DFT results

Calculations on a Sb_Ge center (next to 4 Ge) in trigonal SnGe in P3m1, trigonal (sublattice concentration 1/12) with PBEsol yield an electronic density of states near the Fermi level (within about 0.4 eV) of 0.195 states/eV per atom.
Calculations on a (11-20) slab of trigonal InGaAsSb in P3m1, trigonal (6.4 Å thick film) with PBEsol yield an electron affinity (EA) of 4.49 eV.
Calculations on a neutral Ge-on-Sn antisite (site 2 of 2) in Sn2GeSiO8 in Pmmm (24-atom cell, from the pure elements) with PBE yield an E_form of 0.26 eV.
With PET-OMat-S (machine-learned potential), we obtain for a P_Se center (next to 3 W) in hexagonal TaWSe₄ in P-6m2, hexagonal (sublattice concentration 1/16) (remark: doubtful: it includes the strain energy of another functional's geometry) an energy of substitution of 0.97 eV.
With LDA, we obtain for monoclinic MnPS₃ in C2/m, monoclinic a maximum local spin moment of 4.275 μB. Measurements on it find an ordered moment of 4.43 μB (monoclinic layered, antiferromagnetic, for Mn, neutron powder diffraction).
With PBE, we obtain for the (110) surface of zinc-blende GaBi in F-43m (6.8 Å film) an average nearest-neighbor distance of 2.787 Å, a vertical distance between the film's topmost and bottommost nuclei of 5.080 Å and a minimum atomic pair distance r_min of 2.784 Å.
Calculations on a (100) slab of monoclinic Sc₅InN₆ in C2/m, monoclinic (6.8 Å thick film) with PBEsol yield an E_vac − E_VBM of 3.78 eV.
With PBE+D3(BJ), we obtain for WMoSe4 in P-6m2 (under +3% of biaxial strain in the (0001) plane) a unit-cell edge length a of 3.378 Å and a length of lattice vector c of 12.62 Å.
With r2SCAN, we obtain for a V_Cs (q = 0) center in trigonal Cs₂PtC₂ in P-3m1, trigonal (30-atom host supercell) a mean outward displacement of first-shell atoms from the defect site of 0.135 Å and a largest displacement of a host atom of 0.414 Å.
With r2SCAN, we obtain for cubic Co₃Ru in Pm-3m, cubic (remark: doubtful: it includes the strain energy of another functional's geometry) a ΔH_mix from the Fm-3m end members Co and Ru of 116.8 meV/atom.
Calculations on a (100) slab of tetragonal Zr₃Si₂ in P4/mbm, tetragonal (3.6 Å thick film) with PBE yield an electronic density of states near the Fermi level (within about 0.2 eV) of 1.226 states/eV per atom.
Calculations on a (11-20) slab of rhombohedral HfZrCN in R3m, rhombohedral (4.9 Å thick film) with MACE-MPA-0 (machine-learned potential) yield a γ_surf of 3.00 J/m2.
Calculations on the (100) surface of CuBiOTe in P4/nmm (4.1 Å film) with r2SCAN yield an electron affinity (EA) of 3.80 eV.
With PBE+D3(BJ), we obtain for a Te_Mn (q = 0) center in rhombohedral MnBi₂Te₄ in R-3m, rhombohedral (28-atom host supercell) a mean outward displacement of first-shell atoms from the defect site of 0.194 Å and a largest displacement of a host atom of 0.198 Å.
With r2SCAN, we obtain for a N_C center (site 5 of 5) in monoclinic SnSi₄C₅ in Cm, monoclinic (sublattice concentration 1/15) (remark: doubtful: it includes the strain energy of another functional's geometry) an energy of substitution of -0.23 eV.
Calculations on monoclinic In₃AlN₄ in Cm, monoclinic with PBEsol yield a volume of 14.4 Å³/atom.